Computed values

Formula, Space group, Case, Method, Remark, Result, experimental value
27R-carborundum, -, +1.2% biaxial strain in the (0001) plane, EDIP (force field), -, volume 10.6 Å3/atom, "unstrained SiC (27-layer polytype, R3m): volume 10.34 Å³/atom (diffraction)"
indium(II) telluride (InTe), -, 2D form, PBE, -, orientationally averaged effective hole mass (harmonic average) 2.634 m0, -
RuFe2Pd, P4/mmm, -, PBE, not the ground state, formation energy from the elements 0.14 eV/atom, -
TlAlSSe, P4/mmm, -, PET-OMat-S (machine-learned potential), -, compression modulus 50 GPa, -
Ti4VCN4, Immm, -0.8% biaxial strain in the (001) plane, MACE-MPA-0 (machine-learned potential), -, total energy per atom referenced to zero strain 2.228 meV atom⁻¹; mean in-plane normal stress in the tension-positive convention -4.784 GPa, -
Co3Pt2Ni3, P-4m2, -, EAM (force field), -, volume 11.6 Å3/atom, -
B4SbP3, P-43m, -, PBEsol, -, m_e* 0.29 m0, -
ordered Ga0.75Al0.25P, Amm2, at 6 GPa, GW (G0W0 from PBEsol), -, theoretical lowest direct band-gap energy E_dir 2.034 eV, -
Ga, Cmce, -, r2SCAN, -, electronic density of states near the Fermi level (within about 0.2 eV) 0.159 states/eV per atom; mean magnitude of the group velocity on the Fermi surface 8.291 10⁵ m/s, -
ordered Ga0.25Al0.75N, Pm, Pm order with 42% unlike pairs, PET-OMat-S (machine-learned potential), -, volume 10.9 Å3/atom, -
FeNi2Cu, R3m, -, PBEsol, -, "electronic density of states near the Fermi level (within about 0.2 eV) 0.997 states/eV per atom; mean magnitude of the group velocity on the Fermi surface 2.851 10⁵ m/s; near-E_F spin polarization -51.01 %; largest on-site spin moment 2.312 μB; ħω_p (directional average) 5.462 eV; bare in-plane plasma frequency ω_p,ab 5.773 eV", -
HfMoSe4, -, 2D form, MACE-MPA-0 (machine-learned potential), -, formation energy from the elements -0.88 eV/atom, -